Calculated properties

Ca₄PBiO (space group I4mm, no. 107) by WC (remark: doubtful: it includes the strain energy of another functional's geometry) => enthalpy of formation -1.65 eV atom⁻¹
PbCd2Se3 (space group P-3m1) by DFT (PBE) => enthalpy of formation -0.51 eV atom⁻¹
CuInSnO4 (space group Pmc21) by SevenNet-l3i5 (machine-learned potential) => frequency of the lowest Γ-point optical mode (negative values denote imaginary frequencies) -81.68 1/cm
C40 chromium disilicide, +2.4% axial strain in the [0001] direction by DFT (PBEsol) => length of lattice vector a 4.344 Å, c 6.467 Å, density ρ 5.098 g cm⁻³, mean distance to the closest neighbouring atom 2.493 Å, shortest bond length from Si to its first coordination sphere 2.492 Å, maximum first-shell bond length around silicon 2.512 Å [experiment: unstrained CrSi2 (C40, P6222): a = 4.43, c = 6.36 Å, density = 4910 kg/m³]
α-germanium telluride by DFT (PBEsol) => density ρ 6.348 g cm⁻³, mean distance to the closest neighbouring atom 2.830 Å, length of lattice vector a 4.162 Å, c 10.48 Å, minimum pair distance r_min around Ge sites 2.830 Å [experiment: density = 6.2 g/cm³ (rhombohedral, low-temperature, experimental density), a = 4.165, c = 10.67 Å (rhombohedral distorted rocksalt, 309 K, hexagonal setting, neutron powder diffraction)]
BaPt₅ (space group P6/mmm, no. 191), -1% biaxial strain parallel to (0001) by LAK => density of electronic states g(E) within roughly 0.2 eV on either side of the Fermi level 0.613 states/eV per atom, E(ε) − E(0) 2.584 meV atom⁻¹, average in-plane stress (σxx + σyy)/2 (tensile > 0) -1.847 GPa
SnSb₂Te₄, 2D form by DFT (PBE) => calculated energy gap 0.62 eV
Ni₂MgSn (space group Fm-3m, no. 225) by DFT (PBE) => density ρ 7.328 g cm⁻³, mean distance to the closest neighbouring atom 2.676 Å, length of lattice vector a 6.180 Å, average of the 8 shortest interatomic distances from the Mg site 2.676 Å [experiment: a = 6.05 Å]
2H-AuAlO₂ (space group P6₃/mmc, no. 194), +0.5% biaxial strain parallel to (0001) by HSE06@PBE => calculated lowest direct bandgap 2.482 eV
BiAsO4 (space group I41/a), -2% biaxial strain in the (001) plane by AM05 => calculated lowest direct bandgap 2.860 eV
InAlO₃ (space group R3c, no. 161) by DFT (LDA) => calculated lowest direct bandgap 2.186 eV
Cd₃MgZn₂O₆ (space group P31m, no. 157) by r2SCAN+D3(BJ)-ATM (remark: without LO-TO splitting) => highest Γ-point phonon frequency 566 1/cm
trigonal potassium hexafluorogermanate, -1.5% axial strain in the [0001] direction by HSE06@PBE => calculated lowest direct bandgap 8.474 eV
In₂FeF₄ (space group I4/mmm, no. 139) by LDA+U => density of electronic states g(E) within roughly 0.2 eV on either side of the Fermi level 0.494 states/eV per atom, electron spin polarization in an energy window around EF -98.34 %, maximum site-projected spin moment 3.428 Bohr magnetons
PdAu₂Cu₃Sn₂ (space group Pm, no. 6) by revTPSS (remark: doubtful: it includes the strain energy of another functional's geometry) => enthalpy of formation -0.15 eV atom⁻¹
rocksalt cadmium sulfide, +3% biaxial strain parallel to (001) by DFT (r2SCAN) => E(ε) − E(0) 13.87 meV atom⁻¹, average in-plane stress (σxx + σyy)/2 (tensile > 0) 3.601 GPa
Sr₂NbRuO₆ (space group P4/mbm, no. 127) by RPBE => density of electronic states g(E) within roughly 0.4 eV on either side of the Fermi level 0.263 states/eV per atom, electron spin polarization in an energy window around EF -46.73 %, maximum site-projected spin moment 0.686 Bohr magnetons
Ti₃Ta₃Ru₄Cu₂ (space group P-3m1, no. 164), -2.4% biaxial strain parallel to (0001) by DFT (r2SCAN) => cell volume per atom 14.6 Å^3/atom
AuIn₅Se₈ (space group F-43m, no. 216) by PET-OMAD-S (machine-learned potential) => frequency of the lowest Γ-point optical mode (negative values denote imaginary frequencies) -68.88 1/cm
CsBi2 (space group Fd-3m) by SevenNet-l3i5 (machine-learned potential) => enthalpy of formation -0.30 eV atom⁻¹
CdSnF6 (space group R-3) by HSE06@PBE => calculated lowest direct bandgap 5.932 eV
GaAlSb₂ (space group R3m, no. 160) by DFT (PBE) => Hill-averaged shear modulus GH 28.98 GPa, Young's modulus E in the Hill approximation 72.06 GPa, single-crystal elastic constant C11 90.14 GPa, single-crystal elastic constant C12 27.69 GPa, single-crystal elastic constant C13 22.48 GPa
CoAg (space group P3m1, no. 156), -1% biaxial strain parallel to (0001) by DFT (PBEsol) => density of electronic states g(E) within roughly 0.2 eV on either side of the Fermi level 0.530 states/eV per atom, average vF 5.175 10⁵ m/s, electron spin polarization in an energy window around EF -43.69 %, maximum site-projected spin moment 1.768 Bohr magnetons, E(ε) − E(0) 3.072 meV atom⁻¹, average in-plane stress (σxx + σyy)/2 (tensile > 0) -3.591 GPa
TiNbO₄ (space group I-4m2, no. 119), +1.6% biaxial strain parallel to (001) by DFT (PBE) => length of lattice vector a 3.988 Å, c 9.560 Å, density ρ 4.473 g cm⁻³, mean distance to the closest neighbouring atom 2.017 Å, shortest bond length from Nb to its first coordination sphere 2.011 Å, maximum first-shell bond length around niobium 2.027 Å